vysotskite (PdS) (P42/m): calculated and measured properties

Highest zone-center phonon (calculated without LO-TO splitting): calculated: r2SCAN 387 cm⁻¹; r2SCAN+rVV10 395 cm⁻¹ | experiment: 400.1 cm⁻¹ (tetragonal PdS, ceramic, 10 K, Raman scattering)
Formation energy: calculated: LDA -0.472 eV/atom; rVV10 -0.392 eV/atom; PBE -0.38 eV/atom; revPBE+D3 -0.403 eV/atom; RPBE -0.302 eV/atom; HSEsol -0.58 eV/atom; PET-MAD (a learned potential that was trained on r2SCAN), at its own relaxed structure and not DFT's -0.462 eV/atom; HSE06 -0.534 eV/atom; PET-OMat (a learned potential that was trained on PBE), at its own relaxed structure and not DFT's -0.368 eV/atom; PBE+D3 -0.409 eV/atom; PET-OMATPES (a learned potential that was trained on r2SCAN), at its own relaxed structure and not DFT's -0.458 eV/atom; MACE-MPA-0 (machine-learned potential) -0.358 eV/atom; r2SCAN -0.467 eV/atom; PBE0 -0.553 eV/atom | experiment: -18 kcal/mol, or -0.39 eV/atom (formation enthalpy, 298 K); -75 kJ/mol, or -0.389 eV/atom (formation enthalpy)
Cohesive energy: calculated: r2SCAN 3.99 eV/atom; r2SCAN+rVV10 4.23 eV/atom; PBE 3.77 eV/atom; RPA, on the r2SCAN structure 3.57 eV/atom | experiment: 724 kJ/mol, or 3.75 eV per atom (heats of formation)